First-principles data

bismuth tantalate (BiTaO4) (P2/c, No. 13) / optPBE-vdW / volume per atom 13.8 Å3/atom [experiment: BiTaO4 (Pnna): volume = 13.72 Å³/atom (diffraction)]
SnPbTi2O6 (P4mm, No. 99) / MACE-MPA-0+D3(BJ) (machine-learned potential) / volume per atom 13.8 Å3/atom